DFT results

MACE-MPA-0 (machine-learned potential) predicts that CoPd₂PtSi₄ (space group Pm) has a wavenumber of the lowest-lying optical phonon at the Brillouin zone centre (negative if imaginary) of 69.02 cm⁻¹.
DFT (PBEsol) gives Ru₆Ti₅W (space group Cmmm) a wavenumber of the lowest-lying optical phonon at the Brillouin zone centre (negative if imaginary) of 121.9 cm⁻¹.
SevenNet-l3i5+D3(BJ) (machine-learned potential) gives CO2 (space group P42/mnm) (at 1 GPa) a wavenumber of the lowest-lying optical phonon at the Brillouin zone centre (negative if imaginary) of 88.84 cm⁻¹.
DFT (r2SCAN) predicts that sodium chromate(VI) (Na₂CrO₄) (space group R3̄) (+0.5% biaxial strain in the (0001) plane) has a wavenumber of the lowest-lying optical phonon at the Brillouin zone centre (negative if imaginary) of 43.55 cm⁻¹, a mean clamped-ion dielectric constant of 2.546, a static refractive index n(0) averaged over directions of 1.595 and a linear birefringence (e-ray index minus o-ray index) of 0.003. As measured, unstrained Na2CrO4 (Cmcm) has a refractive index of 1.788 (powder, at 589 nm, greatest principal value, grain immersion in white light).
hybrid DFT (HSE06) predicts that Al₂Co₂Y (space group I4/mmm) has a wavenumber of the lowest-lying optical phonon at the Brillouin zone centre (negative if imaginary) of 128.1 cm⁻¹.
PET-OMat-S+D3(BJ) (machine-learned potential) gives C₈H₆Se₂ (space group P2₁/c) (at 6 GPa) a wavenumber of the lowest-lying optical phonon at the Brillouin zone centre (negative if imaginary) of 62.60 cm⁻¹.
SevenNet-0 (machine-learned potential) predicts that AgAu₂Cu₂In (space group P3m1) has a wavenumber of the lowest-lying optical phonon at the Brillouin zone centre (negative if imaginary) of 30.63 cm⁻¹.
PET-MAD-S 1.6 (machine-learned potential) gives FrRb₂SbTe₄ (space group I4̄2m) a wavenumber of the lowest-lying optical phonon at the Brillouin zone centre (negative if imaginary) of 20.58 cm⁻¹.
SevenNet-l3i5 (machine-learned potential) gives GeO₈Rb₂Se₂ (space group R3̄m) a wavenumber of the lowest-lying optical phonon at the Brillouin zone centre (negative if imaginary) of -94.03 cm⁻¹.
GFN1-xTB (tight binding) predicts that ordered AlSb₀.₂₅As₀.₇₅ (space group Amm2) has a wavenumber of the lowest-lying optical phonon at the Brillouin zone centre (negative if imaginary) of -37.93 cm⁻¹.
SevenNet-0+D3(BJ) (machine-learned potential) predicts that C₄H₁₀F₄GeS₂ (space group P2₁/c) has a wavenumber of the lowest-lying optical phonon at the Brillouin zone centre (negative if imaginary) of 25.99 cm⁻¹.
DFT (PBEsol) gives AlBaIn₂Mn (space group P4/mmm) a wavenumber of the lowest-lying optical phonon at the Brillouin zone centre (negative if imaginary) of 65.61 cm⁻¹.